{"compound": "OII-hafnium oxide", "system": "+2% biaxial strain parallel to (010), zero out-of-plane strain", "measured": "unstrained HfO2 (P21/c): highest zone-centre phonon = 773 cm⁻¹ (Raman scattering)", "method": "GGA-PBE", "remark": "without LO-TO splitting", "highest phonon wavenumber at q = 0 (without LO–TO splitting) [1/cm]": 652}
{"compound": "CoNiCu2", "space_group": "Cmmm", "method": "EAM (force field)", "remark": "without LO-TO splitting", "highest phonon wavenumber at q = 0 (without LO–TO splitting) [1/cm]": 306}
{"compound": "Mn2PtNiSb2", "space_group": "P-62m", "method": "PET-OMat-S (machine-learned potential)", "remark": "without LO-TO splitting", "highest phonon wavenumber at q = 0 (without LO–TO splitting) [1/cm]": 228}
{"compound": "ZrSi5Ge6", "space_group": "#5", "method": "SevenNet-l3i5 (machine-learned potential)", "remark": "without LO-TO splitting", "highest phonon wavenumber at q = 0 (without LO–TO splitting) [1/cm]": 361}